Simulation summary

Compound; Space group; System; Method; Remark; E_form [eV per atom]; experiment
Mg₅MnS₆; C2/m, #12; -; DFT (PBEsol); -; -1.3; -
Sc₂Rh₄Pd₂B; I4/mmm, #139; -; HSE06 hybrid DFT; doubtful: it includes the strain energy of another functional's geometry; -0.9; -
Co5Ge; Cmmm; -; DFT (PBEsol); -; -0.1; -
C₇H₆N₄Te; P1̄, #2; -; r2SCAN+D3(BJ); doubtful: the cell isn't fully relaxed; 0.1; -
Yb₃InC; Pm3̄m, #221; -; SevenNet-0 (machine-learned potential); -; 0.0; -
Pt₂PdFe₃; P3m1, #156; -; SevenNet-l3i5 (machine-learned potential); -; 0.1; -
Hf4AuHgC2; P-6m2; -; PET-OMAD-S (machine-learned potential); -; -0.8; -
Ag2ZnAlTe4; Ama2; -; DFT-LDA; doubtful: it includes the strain energy of another functional's geometry; -0.2; -
La₂Mn₂CGe₂; C2/m, #12; -; TM; doubtful: it includes the strain energy of another functional's geometry; -0.5; -
AgPd7Al8; Cm; -; r2SCAN meta-GGA; -; -0.7; -
ZnPb₂S₂Se; C2, #5; -; DFT-LDA; -; -0.6; -
Pb₂GeSi; R3m, #160; -; DFT (PBEsol); -; 0.4; -
Tl₄S₅Te; I4/m, #87; -; r2SCAN meta-GGA; -; -0.2; -
Mg₂AlBiO₆; R3, #146; -; vdW-DF2; doubtful: it includes the strain energy of another functional's geometry; -2.4; -
Ni₂Co₇; Immm, #71; -; r2SCAN+rVV10; doubtful: it includes the strain energy of another functional's geometry; 0.0; -
Na4Al3Ge; Pmm2; -; DFT (PBEsol); -; 0.1; -
anatase HfO2; I41/amd; -; MACE-MPA-0 (machine-learned potential); -; -3.7; HfO2 (P21/c): formation enthalpy = -3.955 eV/atom (298 K, Barin thermochemical tables)
SrHfP2O8; P-3m1; -; LAK; -; -3.2; -
HfZrFe₄; P3̄m1, #164; -; SCAN+rVV10; doubtful: it includes the strain energy of another functional's geometry; -0.3; -
NbMoWPt₂Si₆; P1, #1; P1 order with 100% unlike pairs; r2SCAN meta-GGA; -; -0.3; -
AgCo₂Sn₄; R3̄m, #166; -; HSE06 hybrid DFT; doubtful: it includes the strain energy of another functional's geometry; 0.1; -
Ca2In; Pnma; -; DFT-LDA; -; -0.5; -
VNi; Pm3̄m, #221; -; r2SCAN meta-GGA; -; -0.1; -
ZnTe; P6₃/mmc, #194; -; HSE06 hybrid DFT; doubtful: it includes the strain energy of another functional's geometry; -0.3; ZnTe (zincblende (B3), F-43m): formation enthalpy = -120 kJ/mol (298 K)
C₆H₂Al₂Cl₂O₄; P1̄, #2; -; r2SCAN+D3(BJ); -; -1.0; -
Al₂SnSe; I4̄2d, #122; -; r2SCAN meta-GGA; -; -0.3; -
V₂NbCu₃; P4/mmm, #123; -; vdW-DF-C09; -; 0.1; -
Ga₄SbBi₃; R3m, #160; -; optB88-vdW; doubtful: it includes the strain energy of another functional's geometry; 0.0; -
Sc6Zn5Al; Cmmm; -; N12; -; -0.3; -
MgPt₄Zn₃; I4/mmm, #139; -; DFT (PBEsol); -; -0.6; -
Mg₂NbSb₃; Cmcm, #63; -; DFT (PBEsol); -; -0.1; -
Na₂MnI₆; Fm3̄m, #225; -; vdW-DF2; doubtful: it includes the strain energy of another functional's geometry; -1.0; -